First-principles data

Calculations on monoclinic Al5Rh2Ru3 in P2/m, #10 with r²SCAN+rVV10 yield a density of states within about 0.2 eV of the Fermi energy of 0.512 states/eV per atom.
With HSE06 hybrid DFT, we obtain for InAlGe2 in P4/mmm (on the lattice of InAlSn2) (remark: doubtful: it relaxed to a cell whose proportions differ from the given one's by over 8%) a density of states within about 0.2 eV of the Fermi energy of 0.388 states/eV per atom and an average v_F of 8.091 10⁵ m/s.
With WC, we obtain for Zr2Ge in P4/nmm a density of states within about 0.2 eV of the Fermi energy of 0.658 states/eV per atom.
With HSE06 hybrid DFT, we obtain for tetragonal Al5ScY4 in P4/mmm, #123 a density of states within about 0.2 eV of the Fermi energy of 0.308 states/eV per atom.
With DFT (PBEsol), we obtain for hexagonal Ta2N (ditantalum nitride) in P63/mmc, #194 a density of states within about 0.2 eV of the Fermi energy of 0.493 states/eV per atom.
With LAK, we obtain for trigonal Sn2AgNi2 in P3m1, #156 a density of states within about 0.2 eV of the Fermi energy of 0.318 states/eV per atom.
With DFT (PBEsol), we obtain for rhombohedral TaSrN2 in R-3m, #166 a density of states within about 0.2 eV of the Fermi energy of 0.338 states/eV per atom, an average v_F of 5.823 10⁵ m/s, a Drude ħω_p (rms average over x, y and z) of 5.235 eV, an in-plane Drude plasma frequency of 5.612 eV, a Drude ħω_p (c-axis component) of 4.385 eV and a direction-averaged ρλ of 11.84 10⁻¹⁶ Ω m².
With DFT-LDA, we obtain for tetragonal PdRh in P4/mmm, #123 (cell parameters taken from RhNi) a density of states within about 0.2 eV of the Fermi energy of 1.221 states/eV per atom, an average v_F of 4.716 10⁵ m/s, a Drude ħω_p (rms average over x, y and z) of 9.698 eV, an in-plane Drude plasma frequency of 9.653 eV, a Drude ħω_p (c-axis component) of 9.788 eV and a direction-averaged ρλ of 3.405 10⁻¹⁶ Ω m².
With DFT (PBEsol), we obtain for tetragonal BiInScO2 in I4mm, #107 a density of states within about 0.2 eV of the Fermi energy of 0.222 states/eV per atom.
Calculations on cubic Al2CuNi in Fm-3m, #225 with HSE12s yield a density of states within about 0.2 eV of the Fermi energy of 0.173 states/eV per atom, an average v_F of 13.63 10⁵ m/s, a G_VRH of 69.79 GPa, a Young's modulus E in the Hill approximation of 180.7 GPa, a C11 of 190.8 GPa and a C12 of 124.7 GPa.
With PBEsol+SOC, we obtain for trigonal AgIr2Ru in P3m1, #156 a density of states within about 0.2 eV of the Fermi energy of 1.161 states/eV per atom.
Calculations on hexagonal CrC2 in P6/mmm, #191 (cell parameters taken from CrB2) with r2SCAN meta-GGA yield a density of states within about 0.2 eV of the Fermi energy of 0.362 states/eV per atom, an average v_F of 5.591 10⁵ m/s, a spin polarisation in the vicinity of the Fermi level of 9.02 % and a maximum local spin moment of 2.779 Bohr magnetons.
Calculations on tetragonal Cr3Sr2As2O2 in I-4m2, #119 (-2% biaxial strain parallel to (001)) with DFT-LDA yield a density of states within about 0.2 eV of the Fermi energy of 0.608 states/eV per atom, a spin polarisation in the vicinity of the Fermi level of 44.20 % and a maximum local spin moment of 3.074 Bohr magnetons. When unstrained Cr3Sr2As2O2 (I4/mmm) is measured, the ordered moment is 2.68 μB (for Cr, neutron powder diffraction).
With rMS-RPBEl, we obtain for tetragonal PbGe7 in P-4m2, #115 a density of states within about 0.2 eV of the Fermi energy of 0.073 states/eV per atom.
With r2SCAN meta-GGA, we obtain for cubic PtMoNb2 in Fm-3m, #225 a density of states within about 0.2 eV of the Fermi energy of 1.199 states/eV per atom and an average v_F of 3.371 10⁵ m/s.
Calculations on hexagonal In5Ba in P6/mmm, #191 with r2SCAN meta-GGA yield a density of states within about 0.2 eV of the Fermi energy of 0.486 states/eV per atom, a Drude ħω_p (rms average over x, y and z) of 5.528 eV, an in-plane Drude plasma frequency of 6.341 eV, a Drude ħω_p (c-axis component) of 3.358 eV, a direction-averaged ρλ of 13.85 10⁻¹⁶ Ω m² and a ρλ figure of merit for basal-plane transport of 10.97 10⁻¹⁶ Ω m².
Calculations on hexagonal Ag2Ti in P6/mmm, #191 with r²SCAN+SOC yield a density of states within about 0.2 eV of the Fermi energy of 0.796 states/eV per atom.
With r2SCAN meta-GGA, we obtain for tetragonal InCu3Zr4 in P4/mmm, #123 a density of states within about 0.2 eV of the Fermi energy of 1.037 states/eV per atom.
With DFT-LDA, we obtain for tetragonal Zr2ScZn in P4mm, #99 (cell parameters taken from MgScZr2) a density of states within about 0.2 eV of the Fermi energy of 1.167 states/eV per atom and an average v_F of 1.941 10⁵ m/s.
Calculations on rhombohedral AuPd3Ca2 in R-3m, #166 with AM05 yield a density of states within about 0.2 eV of the Fermi energy of 0.461 states/eV per atom.
With rVV10, we obtain for ZrIr2SSe5 in Cm (at 4.5 GPa) a density of states within about 0.2 eV of the Fermi energy of 0.487 states/eV per atom.
Calculations on orthorhombic Nb2Ti2C3N in Cmmm, #65 with HSE12s yield a density of states within about 0.2 eV of the Fermi energy of 0.258 states/eV per atom.
Calculations on cubic CoNi in Pm-3m, #221 with r²SCAN+SOC yield a density of states within about 0.2 eV of the Fermi energy of 1.112 states/eV per atom, a maximum local spin moment of 1.989 Bohr magnetons and a maximum magnitude of the site-projected orbital moment of 0.083 Bohr magnetons. In experiments on CoNi (Fm-3m), the ordered moment is 1.8 μB (for Co, neutron diffraction).
With HSE12, we obtain for tetragonal CuNbHf in P4/nmm, #129 a density of states within about 0.2 eV of the Fermi energy of 0.583 states/eV per atom.
Calculations on orthorhombic Pt2Ta in Immm, #71 with DFT (PBEsol) yield a density of states within about 0.2 eV of the Fermi energy of 0.507 states/eV per atom, an average v_F of 6.220 10⁵ m/s, a G_VRH of 121.7 GPa, a Young's modulus E in the Hill approximation of 319.5 GPa, a Poisson's ratio (Voigt–Reuss–Hill average) of 0.312 and a longitudinal wave speed c_L in a polycrystal of 4.686 km s⁻¹.
Calculations on orthorhombic MoReS4 in Amm2, #38 with HSE06+D3(BJ) yield a density of states within about 0.2 eV of the Fermi energy of 0.349 states/eV per atom.
With r2SCAN meta-GGA, we obtain for MnPt5 in P4/mmm (remark: not the ground state) a density of states within about 0.2 eV of the Fermi energy of 1.026 states/eV per atom, a spin polarisation in the vicinity of the Fermi level of 29.27 % and a maximum local spin moment of 4.074 Bohr magnetons.
With DFT (PBEsol), we obtain for InNiSn in F-43m a density of states within about 0.2 eV of the Fermi energy of 0.370 states/eV per atom, an average v_F of 9.287 10⁵ m/s, a G_VRH of 43.51 GPa, a Young's modulus E in the Hill approximation of 113.0 GPa, a C11 of 158.5 GPa and a C12 of 61.10 GPa.
Calculations on tetragonal La2AsTe in P4/mmm, #123 with HSE06 hybrid DFT yield a density of states within about 0.2 eV of the Fermi energy of 0.297 states/eV per atom and an average v_F of 8.833 10⁵ m/s.
With HSE06 hybrid DFT, we obtain for CoPtGe2Si2 in R-3m (on the lattice of CoNiGe2Si2) a density of states within about 0.2 eV of the Fermi energy of 0.139 states/eV per atom.
Calculations on hexagonal NiPdP in P-62m, #189 (cell parameters taken from FeNiP) with HSE06 hybrid DFT yield a density of states within about 0.2 eV of the Fermi energy of 0.301 states/eV per atom.
With DFT (PBEsol), we obtain for ZrAuGe2 in P4/mmm a density of states within about 0.2 eV of the Fermi energy of 0.395 states/eV per atom, a C11 of 141.4 GPa, a C12 of 146.8 GPa, a C13 of 101.5 GPa, a C33 of 179.0 GPa and a C44 of 45.26 GPa.